First-principles data

compound & space group & case & method & remark & result & measured \\
\hline
zinc aluminate spinel & Fd-3m, no. 227 & -2% (110) biaxial strain & r2SCAN+D3(BJ)-ATM & - & lowest optical phonon at the zone centre (negative if imaginary) 196.0 cm⁻¹; mean electronic relative permittivity 3.199; long-wavelength refractive index (mean over directions) 1.788 & unstrained ZnAl2O4 (gahnite, Fd-3m): refractive index 1.8 (at 589 nm, approximate value) \\
YSc2InN4 & Pmmm, no. 47 & - & PET-OMAD-S (machine-learned potential) & - & shear modulus (Hill average) 115.2 GPa; Young's modulus (Hill average) 286.0 GPa; Poisson's ratio (Hill average) 0.242; longitudinal speed of sound in a polycrystal 7.579 km/s; transverse speed of sound in a polycrystal 4.423 km/s; elastic Debye temperature 632.2 K & - \\
CaAg4Sb2 & R-3m & - & GGA-PBEsol & - & bulk modulus 65 GPa & - \\
lithium aluminum disulfide & P-4m2, no. 115 & - & TM & doubtful & hole mass (harmonic mean over directions) 1.208 m_e & - \\
RbHgScF6 & P312, no. 149 & - & GGA-PBEsol & - & mean electron effective mass 0.90 electron masses & - \\
SrGeBr & R-3m, no. 166 & - & PET-MAD-S 1.6 (machine-learned potential) & - & formation energy -1.51 eV per atom & - \\
Sn2HfS2Se4 & P3m1, no. 156 & - & rVV10 & - & mean electron effective mass 0.44 electron masses & - \\
MnNi2Ga & Fm-3m & - & r²SCAN & - & lowest optical phonon at the zone centre (negative if imaginary) 183.9 cm⁻¹ & - \\
B5AlP4As2 & P3m1 & - & GFN1-xTB (tight binding) & - & lowest optical phonon at the zone centre (negative if imaginary) 59.47 cm⁻¹ & - \\
Fe2CoSi & F-43m, no. 216 & in the unit cell of Fe2CoGe & revTPSS & - & net magnetic moment 1.25 μB per atom & unstrained Fe2CoSi (F-43m): saturation moment per atom 1.3 μB (polycrystal, 1.8 K, SQUID magnetometry) \\
Mg4MnSe2Te3 & Imm2, no. 44 & - & LDA & not the ground state & net magnetic moment 0.50 μB per atom & - \\
In3PO7 & R3m, no. 160 & - & DD-RSH-CAM & - & calculated smallest direct gap 5.751 eV & - \\
TiPt3S3Se5 & Pm, no. 6 & - & HSE06+D3(BJ) & - & formation energy -0.67 eV per atom & - \\
CsPbCO3F & P-6m2 & - & mBJ & - & calculated band gap 5.22 eV & band gap 4.1 eV (experimental value quoted from Tran et al. 2014) \\
Co4Si & I4/m & -1.5% uniaxial strain along [001] & HSE & - & volume 11.4 Å³ per atom & - \\
AgMgAsS4 & I-4, no. 82 & - & r²SCAN & - & lowest optical phonon at the zone centre (negative if imaginary) 59.79 cm⁻¹; mean electronic relative permittivity 5.884; long-wavelength refractive index (mean over directions) 2.426; birefringence (extraordinary less ordinary index) -0.107 & - \\